crystal & symmetry & case & method & remark & result & lab value \\
\hline
SrNi$_{2}$Bi$_{2}$ intermetallic & P2$_{1}$/m & - & PBE & - & unit cell dimension a 4.775 angstrom; unit-cell edge length b 4.658 angstrom; lattice parameter c 10.40 angstrom; lattice angle β of the conventional cell 91.90 deg & - \\
C$_{3}$Si$_{5}$ & Pm & - & PBE & - & ΔE$_{f}$ 0.25 eV atom⁻¹ & - \\
KNbO$_{3}$ (potassium niobium oxide) & P4mm & -1.5% uniaxial strain along [110] & WC & doubtful & hole conductivity effective mass (directional harmonic mean) 1.458 m₀ & - \\
SnO (tin oxide) & - & isolated sheet & LDA & - & unit cell dimension a 3.326 angstrom; unit-cell edge length b 3.577 angstrom; thickness between the outermost atoms 2.691 angstrom; maximum distance from O to its first-shell neighbors 2.159 angstrom & - \\
ordered AlTe$_{0.25}$Se$_{0.25}$S$_{0.5}$ & P3m1 & - & LDA & - & minimum optical phonon frequency ω$_{min}$ at the Γ point (imaginary modes negative) 23.67 1/cm & - \\
BaZrPb$_{2}$S$_{7}$ (barium zirconium lead sulfide) & Imma & - & PBEsol & - & theoretical density 5.168 g/cm3; mean NN distance 2.661 angstrom; unit cell dimension a 9.181 angstrom; unit-cell edge length b 9.235 angstrom; lattice parameter c 13.15 angstrom; first-shell ⟨d⟩ at the S site 2.666 angstrom & - \\
ordered Sn$_{0.75}$Si$_{0.25}$C & P$\bar{4}$3m & - & PET-OMat-S (machine-learned potential) & - & minimum optical phonon frequency ω$_{min}$ at the Γ point (imaginary modes negative) 139.9 1/cm & - \\
CuAlC2O6 & R-3 & +1.5% biaxial strain in the (0001) plane, other dimensions held & PBEsol & - & minimum optical phonon frequency ω$_{min}$ at the Γ point (imaginary modes negative) 76.32 1/cm & - \\
inverse perovskite LiBaH$_{3}$ & - & - & PET-MAD-S 1.6 (machine-learned potential) & - & longitudinal sound velocity v$_{l}$ (polycrystalline) 4.869 km s⁻¹; polycrystalline transverse sound velocity 3.304 km s⁻¹; Debye temperature from elastic wave velocities 460.0 K & - \\
ordered KIn$_{0.5}$Ga$_{0.5}$Se$_{2}$ & I$\bar{4}$2m & - & PBEsol & - & minimum optical phonon frequency ω$_{min}$ at the Γ point (imaginary modes negative) 70.81 1/cm & - \\
ordered BaHf$_{0.5}$Ti$_{0.5}$O$_{3}$ & Fm$\bar{3}$m & - & PET-MAD-S 1.6 (machine-learned potential) & doubtful: the cells may differ in a second way, such as a distortion that only some of them made, so their differences needn't come from the stated change & V/N 13.6 A^3/atom & - \\
Ge & Cmcm & - & Tersoff (force field) & - & V/N 25.0 A^3/atom & Ge (Fd-3m): volume = 22.63 Å³/atom (298 K, diffraction) \\